With DFT-HSE06, we obtain for a neutral Ga-on-As antisite (site 3 of 4) in Ga6AlAs7 (space group Imm2) (28-atom cell) a calculated largest energy gap near the Fermi level of 0.421 eV and a calculated gap between the highest occupied and lowest unoccupied levels of 0.000 eV. Calculations on CaAgAsO4 (space group I-4) with evGW0@PBEsol yield a calculated largest energy gap near the Fermi level of 4.073 eV and a calculated gap between the highest occupied and lowest unoccupied levels of 4.073 eV. Calculations on CdI2-type hafnium disulfide with r2SCAN+rVV10 yield a calculated largest energy gap near the Fermi level of 1.328 eV and a calculated gap between the highest occupied and lowest unoccupied levels of 1.328 eV. When it is measured, the band gap is 1.96 eV (1T octahedral layered). Calculations on β-gadolinium molybdate (space group P-421m) with DFT-HSE06 yield a calculated largest energy gap near the Fermi level of 4.986 eV, a calculated gap between the highest occupied and lowest unoccupied levels of 4.986 eV and a largest single-site spin moment (m_max) of 6.926 Bohr magnetons. Calculations on Mn4SnO8 (space group C2/m) with r2SCAN0 (remark: not the ground state) yield a calculated largest energy gap near the Fermi level of 3.433 eV, a calculated gap between the highest occupied and lowest unoccupied levels of 3.433 eV and a largest single-site spin moment (m_max) of 3.594 Bohr magnetons. Calculations on a neutral vacant F site (VF) in Rb2OsO2F4 (space group C2/m) (36-site supercell) with DFT-PBEsol yield a calculated largest energy gap near the Fermi level of 0.546 eV and a calculated gap between the highest occupied and lowest unoccupied levels of 0.000 eV. With OFR2, we obtain for substitutional Sc on the Zr site (ScZr) in Zr2Sn2PtS10 (space group P-3m1) (1 in every 6 substituted) a calculated largest energy gap near the Fermi level of 0.359 eV and a calculated gap between the highest occupied and lowest unoccupied levels of 0.000 eV. With DFT-PBEsol, we obtain for substitutional Y on the Sn site (YSn) in pyrite-type tin dioxide (1 in every 8 substituted) a calculated largest energy gap near the Fermi level of 1.335 eV and a calculated gap between the highest occupied and lowest unoccupied levels of 0.000 eV. In the lab, undoped SnO2 (P42/mnm) shows a band gap of 3.6 eV (bulk).